Lattice constant a, by material and method

elpasolite Cs2LiYBr6
- calculated, HSE06 hybrid DFT: 11.13 Å
- measured: 11.047 Å (elpasolite (cubic K2NaAlF6 type), powder X-ray diffraction)

FePb2C6N6 (P-3)
- calculated, r²SCAN+rVV10: 7.12 Å
- measured: 7.135 Å (Rietveld refinement of X-ray and neutron powder diffraction)

Pb5Ge3O11 (P3)
- calculated, r2SCAN meta-GGA: 10.28 Å
- calculated, GGA-PBEsol: 10.25 Å
- calculated, HSE06 hybrid DFT: 10.37 Å
- calculated, HSE06+D3: 10.17 Å
- calculated, DFT-LDA: 10.08 Å
- measured: 10.19 Å (ferroelectric, trigonal P3)
- measured: 10.229 Å (298 K, diffraction)

TmIr2 (Fd-3m)
- calculated, GGA-PBEsol: 7.458 Å
- measured: 7.478 Å (diffraction)